crystal  space group  theory  net magnetization [μB/atom]  measured
monoclinic BaSrRu2Te2O12  C2, No. 5  GGA-PBEsol  0.22  -
MnFeB2  Pmc21  r2SCAN meta-GGA  0.97  MnFeB2 (alloy, Pnma): saturation moment per atom 0.6816 μB (magnetometry)